DFT results

According to vdW-DF, monoclinic Ge2Sb2Se2Te3 (space group Cm) (+0.75% biaxial strain in the (100) plane) has a computed band gap of 0.00 eV.

According to PBEsol, Cu2ZnSnS4 (space group I-4) (-0.8% biaxial strain in the (001) plane) has a volume of 19.4 Å³ per atom. When unstrained Cu2ZnSnS4 (I-4) is measured, the volume is 20.02 Å³/atom (293 K, diffraction).

According to LDA, GaBNP (space group P3m1) (remark: doubtful: it includes the strain energy of another functional's geometry) has a formation energy of -0.47 eV per atom.

At the HSE06@PBE level, hexagonal Ge2Sb2Te5 (space group P-3m1) (-1% uniaxial strain along [11-20]) shows a computed smallest direct gap of 0.441 eV. Measurements on unstrained Ge2Sb2Te5 (hexagonal, P-3m1) find an optical gap of 0.5 eV.

At the PBEsol level, GaGeSiO6 (space group P2) (remark: doubtful: it includes the strain energy of another functional's geometry) shows a formation energy of -1.68 eV per atom.

At the LDA level, monoclinic HfPtSe4 (space group C2/m) (+1.2% biaxial strain in the (100) plane) (remark: doubtful) shows a density of states within about 0.2 eV of the Fermi level of 0.166 states/eV per atom.

At the PBE level, rhombohedral GeSi3 (space group R3m) (+3% biaxial strain in the (0001) plane) shows a lowest optical phonon at the zone centre (negative if imaginary) of 94.18 cm⁻¹.

According to rigid-ion Morse (force field), tetragonal BaTiO3 (space group P4mm) (+2% biaxial strain in the (110) plane, other dimensions held) (remark: doubtful) has an energy relative to the unstrained cell of 12.04 meV/atom and a mean in-plane stress, positive in tension of 7.174 GPa.

According to PBEsol, B2 rhodium aluminide (space group Pm-3m) (at 10 GPa) has a density of states within about 0.2 eV of the Fermi level of 0.239 states/eV per atom, a mean Fermi velocity of 6.123 10⁵ m/s and a melting point of 3105 K. Experimentally, RhAl (Pm-3m) at ambient pressure has a melting point of 2333 K (phase-diagram study by thermal analysis).

According to HSE06@PBE, 2H-WSSe has a computed band gap of 1.23 eV. Experiment gives WSSe (P3m1) an optical gap of 1.89 eV (film, 1 layer, 4 K, reflectance contrast and photoluminescence).

According to PBEsol, monoclinic Si4GeSn3 (space group Cm) (-1% uniaxial strain along [100]) has a density of states within about 0.2 eV of the Fermi level of 0.040 states/eV per atom, an energy relative to the unstrained cell of 0.870 meV/atom and a uniaxial stress, positive in tension of -1.053 GPa.

At the PBEsol level, orthorhombic W3Hf5Si6Ge2 (space group Pmm2) (-1.2% uniaxial strain along [010]) shows a longest distance from Ge to its first shell of neighbours of 3.231 Å and a mean transverse strain of 0.648 %.

According to PET-OMat-S (machine-learned potential), orthorhombic copper antimony disulfide (space group Pnma) has a volume of 21.2 Å³ per atom. Experimentally, it has a volume of 20.70 Å³/atom (diffraction).

At the PBE level, cubic Li2CdSb (space group Fm-3m) (remark: doubtful) shows a density of states within about 0.2 eV of the Fermi level of 0.261 states/eV per atom and a mean Fermi velocity of 9.919 10⁵ m/s.

According to r2SCAN, tetragonal Cs2SnBr4Cl2 (space group I4/mmm) has a volume of 35.2 Å³ per atom.

According to PBE, a freestanding sheet of SnGeTe4 has a mean distance to the nearest neighbour of 2.871 Å, a height between the outermost atoms of 3.577 Å, a lattice constant a of 3.950 Å, a lattice constant b of 6.969 Å and a mean distance from the Te site to its 3 nearest neighbours of 2.899 Å.